Computed values

BiOI (C2/m)
functional: rVV10
volume: 27.3 Å³/atom
lab value: BiOI (P4/nmm): volume 24.34 Å³/atom (295 K, diffraction)

ordered BaTe₀.₂₅Se₀.₇₅ (R-3m)
functional: PBEsol
volume: 36.7 Å³/atom

antiperovskite AlGd₃C
functional: HSEsol
volume: 23.7 Å³/atom

ordered PbSe₁.₅S₀.₅ (R-3m)
functional: HSE06
volume: 28.8 Å³/atom

Al₅N₃O₃ (Pmm2)
functional: LC-ωPBE
volume: 11.2 Å³/atom

ordered Cd₀.₂Zn₀.₈Se (R3m), -0.75% (0001) biaxial strain
functional: HSE06
volume: 24.0 Å³/atom

TlRbKI₃ (C2/c)
functional: SOGGA
volume: 43.7 Å³/atom

Sr₂SCl₂ (R-3m)
functional: rev-vdW-DF2
volume: 29.7 Å³/atom